{"compound": "TeO2", "space_group": "C2", "system": "at 3 GPa", "method": "BEEF-vdW", "volume per atom [Å³/atom]": 15.3, "expt.": "TeO2 (P41212) at ambient pressure: volume 14.66 Å³/atom (diffraction)"}
{"compound": "rhombohedral Ag₂Si", "space_group": "R3̄m", "method": "r²SCAN", "volume per atom [Å³/atom]": 17.4}
{"compound": "hexagonal NbIrCo", "space_group": "P6₃/mmc", "system": "at 8 GPa", "method": "optB86b-vdW", "volume per atom [Å³/atom]": 13.6}
{"compound": "rhombohedral La₂GaSe", "space_group": "R3̄m", "method": "r²SCAN", "volume per atom [Å³/atom]": 30.1}
{"compound": "LuCuSe2", "space_group": "R-3m", "method": "LDA", "volume per atom [Å³/atom]": 25.7}
{"compound": "MAX-phase V₂GaC", "system": "+3% biaxial strain in the (0001) plane", "method": "r2SCAN+SOC", "volume per atom [Å³/atom]": 12.2}
{"compound": "hexagonal TiV₄AlC₂", "space_group": "P6̄m2", "method": "PBEsol", "volume per atom [Å³/atom]": 11.9}
{"compound": "In3GaN2As2", "space_group": "Cmm2", "method": "PBEsol", "volume per atom [Å³/atom]": 19.8}
{"compound": "trigonal HgZn₄Te₅", "space_group": "P3m1", "method": "SOGGA", "volume per atom [Å³/atom]": 28.8}
{"compound": "tetragonal Sc₄Au₆CuPd", "space_group": "I4mm", "method": "vdW-DF3-opt2", "volume per atom [Å³/atom]": 17.6}
{"compound": "hexagonal Y₃LiNiCuAl₃", "space_group": "P6̄", "method": "r²SCAN", "volume per atom [Å³/atom]": 19.5}
{"compound": "Al6P5As", "space_group": "P-4m2", "system": "-0.8% uniaxial strain along [001]", "method": "SOGGA11", "volume per atom [Å³/atom]": 20.7}